First-principles data

## ordered Hg0.75Zn0.25S0.75Se0.25 (space group P3m1)
Stillinger-Weber (force field) results
elastic stiffness constant C44: 21.62 GPa
isotropic Poisson ratio (VRH): 0.348
longitudinal sound velocity vl (polycrystalline): 3.841 km s⁻¹
transverse elastic wave velocity in the polycrystal: 1.854 km s⁻¹
Debye temperature ΘD from the average sound velocity: 214.1 K

## MnFe2Si (space group Fm-3m), -0.75% uniaxial strain along [001]
PET-OMat-S (machine-learned potential) results
atomic volume: 10.8 A^3/atom
measured: unstrained MnFe2Si (Fm-3m): volume = 10.92 Å³/atom (diffraction)

## ordered Zr0.75Ti0.25AuAl (space group C2/m)
PET-OMat-S (machine-learned potential) results
Debye temperature ΘD from the average sound velocity: 296.8 K

## ScSbSe3 (space group P21/m), -1% [100] uniaxial strain
rVV10 results
energy difference ΔE with respect to the unstrained lattice: 0.571 meV/atom
uniaxial tensile stress (negative in compression): -0.676 GPa

## LaZn3Si (lanthanum zinc silicide) (space group P4mm)
r²SCAN results
c-axis resistivity–mean free path product: 19.63 10⁻¹⁶ Ω m²

## intermetallic Zr4NiCu (space group Cmmm)
GGA-PBEsol results
K0: 124 GPa

## ordered AlP0.25As0.5Sb0.25 (space group R3m)
SOGGA results
frequency of the lowest Γ-point optical mode (negative values denote imaginary frequencies): 44.83 1/cm

## AlBN2 (space group Cm), at 3 GPa
rev-vdW-DF2 results
atomic volume: 9.0 A^3/atom

## Y2RuSi (yttrium ruthenium silicide) (space group P4/mmm)
HSE results
ΔEf: -0.54 eV atom⁻¹

## Mg3Cd2O5 (space group R-3m), on the lattice of Mg3Zn2O5
HSE results
computed smallest valence-to-conduction band gap at the same k-point: 4.156 eV

## CuZnGe (copper zinc germanide) (space group F-43m)
HSE results
electronic density of states near the Fermi level (within about 0.2 eV): 0.258 states/eV per atom
mean carrier speed at the Fermi energy: 12.86 10⁵ m/s
polycrystalline shear modulus in the Voigt-Reuss-Hill approximation: 28.69 GPa
VRH-averaged elastic modulus E: 77.61 GPa
elastic stiffness constant C11: 111.8 GPa
elastic stiffness constant C12: 75.50 GPa

## NiB4 (nickel boride) (space group R-3m)
GGA-PBEsol results
ΔEf: -0.06 eV atom⁻¹

## Sc2GaN3 (scandium gallium nitride) (space group I4/mmm), under an applied pressure of 3 GPa
WC+SOC results
computed band gap: 0.34 eV

## ruthenium ditelluride (RuTe2) (space group Pa-3), under an applied pressure of 3 GPa
LAK results
atomic volume: 22.9 A^3/atom
measured: RuTe2 (Pa-3) at ambient pressure: volume = 21.75 Å³/atom (diffraction)

## InGa2TeSe2 (space group P3m1), (0001) biaxial strain, ε = +3.6%
rVV10 results
energy difference ΔE with respect to the unstrained lattice: 16.80 meV/atom
avg. in-plane stress (+ = tension): 2.414 GPa

## Ca3Ga3Ge2SbO14 (space group P321), using the Sr3Ga3Ge2SbO14 cell parameters
HSE results
remark: without LO-TO splitting
highest optical phonon frequency at Γ: 815 1/cm

## Ga3SbN2 (space group Cmc21)
r²SCAN results
lattice thermal conductivity (κxx + κyy + κzz)/3 at 300 K: 19.45 W/m·K
orientation-averaged phonon thermal conductivity at 300 K for isotopically pure material: 20.07 W/m·K

## TaMo2SiC4 (space group P3m1)
r²SCAN results
ΔEf: 0.14 eV atom⁻¹

## TiMoHfC3 (titanium molybdenum hafnium carbide) (space group P3m1)
r²SCAN results
atomic volume: 13.7 A^3/atom

## Au3VTe4 (gold vanadium telluride) (space group P-43m)
vdW-DF results
atomic volume: 33.0 A^3/atom

## Pd4PtAg4 (space group I4/mmm), +1% uniaxial strain along [001]
HSE results
computed band gap: 0.00 eV

## delta-AuSn (space group P63/mmc), +1% uniaxial strain along [11-20], other dimensions held
PET-OMat-S (machine-learned potential) results
remark: without LO-TO splitting
highest optical phonon frequency at Γ: 152 1/cm

## BeZnTe2 (beryllium zinc telluride) (space group P-4m2), +0.75% [001] uniaxial strain
DFT-LDA results
computed band gap: 1.73 eV

## BeMg3TeS3 (space group Cm)
r²SCAN results
εs: 9.0

## Lu2BiSbO6 (space group R3)
GAM results
remark: doubtful: it includes the strain energy of another functional's geometry
ΔEf: -2.11 eV atom⁻¹

## intermetallic PtPdAgAl (space group P4mm)
PET-OMat-S (machine-learned potential) results
remark: without LO-TO splitting
highest optical phonon frequency at Γ: 333 1/cm

## intermetallic LiNbRhGa (space group F-43m)
PET-MAD-S 1.6+D3(BJ) (machine-learned potential) results
longitudinal sound velocity vl (polycrystalline): 5.558 km s⁻¹
transverse elastic wave velocity in the polycrystal: 2.873 km s⁻¹
Debye temperature ΘD from the average sound velocity: 397.0 K

## intermetallic Y2Zr4Pt5Rh (space group I4/mmm)
HSE results
remark: doubtful: the cell and its end members may not have kept one structure
E_mix (ref. YZr2Rh3 and YZr2Pt3, both P4/mmm): -6.020 meV/atom

## niobium subcarbide (Nb2C) (space group P-3m1), -1.2% [0001] uniaxial strain
r²SCAN results
average transverse strain: 0.259 %

## Cs2Ag2TiTe4 (space group C222)
HSE results
computed band gap: 1.65 eV

## WVS3Te (space group P3m1)
rVV10 results
ΔEf: -0.72 eV atom⁻¹

## BFCl2 (space group Cmcm)
r2SCAN+D3(BJ) results
computed band gap: 5.88 eV